Calculated properties

* InGaN2 in P-4m2: PET-OMAD-S (machine-learned potential) bulk modulus B 152 GPa
* YZn in R-3m, #166: PET-OMAD-S (machine-learned potential) bulk modulus B 59 GPa; vs observed: YZn (Pm-3m): bulk modulus = 62 GPa
* rutile GeO2, ε_biax = -1.5% in the (001) plane: PBEsol bulk modulus B 258 GPa; vs observed: unstrained GeO2 (P42/mnm): bulk modulus = 247 GPa (powder, diamond-anvil X-ray diffraction)
* Ti2VCN2 in P3m1, #156: PET-OMat-S (machine-learned potential) bulk modulus B 266 GPa
* Ag2CuSn in I-4m2: r2SCAN bulk modulus B 96 GPa
* matlockite-type SrFCl in P4/nmm: PBEsol bulk modulus B 55 GPa; vs observed: bulk modulus = 61 GPa
* TlBiS2 in R-3m, #166: PET-OMAD-S (machine-learned potential) bulk modulus B 43 GPa; vs observed: bulk modulus = 37.6 GPa
* AlB2-type VB2 in P6/mmm, #191: PET-OMat-S (machine-learned potential) bulk modulus B 275 GPa; vs observed: bulk modulus = 286 GPa
* xenotime YPO4 in I41/amd, #141: PBEsol bulk modulus B 147 GPa; vs observed: bulk modulus = 132 GPa (zircon, ultrasound)
* NiAl in R-3m: PBEsol bulk modulus B 138 GPa; vs observed: NiAl (Pm-3m): bulk modulus = 158 GPa
* TaAs2 in I4/mmm, #139: PET-OMAD-S (machine-learned potential) bulk modulus B 144 GPa
* rutile SnO2 in P42/mnm, #136, at p = 4 GPa: PBEsol bulk modulus B 211 GPa; vs observed: SnO2 (P42/mnm) at ambient pressure: bulk modulus = 205 GPa
* RbO3I in R3m, #160: PBEsol bulk modulus B 28 GPa
* Mg3P2 in P-3m1, #164: PET-OMat-S (machine-learned potential) bulk modulus B 62 GPa
* L12 TaRh3: LDA bulk modulus B 308 GPa
* ScCu2Al in Fm-3m, #225: PBEsol bulk modulus B 118 GPa